crystal  symmetry  system  experiment  method  calculated smallest direct gap [eV]
Mo2SSe2Te  P3m1  -  -  PBEsol  1.361
TeSe  P3_221, #154  (0001) plane strained biaxially by +0.8%  unstrained Se0.5Te0.5 (alloy, P3121): optical gap = 0.75 eV (approximate, nominal composition, optical absorption)  PBE+D3(BJ)  0.205
wurtzite zinc telluride  P6_3mc, #186  P = 4 GPa  ZnTe (P63mc): band gap = 2.3 eV (nanostructure, micro-photoluminescence of single nanowires at room temperature)  LDA  1.602
ZnN4H8Br2  C2/m  +2% biaxial strain in the (001) plane  -  PBEsol  4.312
NbTaLi2O6  R-3, #148  under uniaxial strain of +0.8% in the [1-100] direction  -  HSE06@PBE  4.820
Ta2O5  Pmmn  -  Ta2O5 (Amm2): band gap = 4.0 eV (powder, diffuse reflectance)  HSE06@PBE  4.823
ZnCdSe2  P3m1, #156  P = 6 GPa  ZnCdSe2 (alloy, F-43m) at ambient pressure: band gap = 2.1 eV (experimental value quoted from Adachi's 2009 compilation)  HSE06@PBE  1.854
w-BN  P63mc  +1.5% biaxial strain in the (0001) plane  BN (hexagonal layered, P63/mmc): smallest direct gap = 6.36 eV (film, 300 K, photocurrent excitation spectroscopy)  GW (G₀W₀@PBE)  9.921
HfZrGe2O8  P2  -  -  HSE06@PBE  5.165
HgGeS2  -  sheet, on the lattice of HgGeSe2  -  PBE  0.473
Al2Ga4P3Sb3  Pm, #6  -  -  r2SCAN0  1.183
cesium cadmium trichloride  R-3m, #166  -  CsCdCl3 (P63/mmc): optical gap = 4.75 eV (optical absorption)  PBEsol  3.071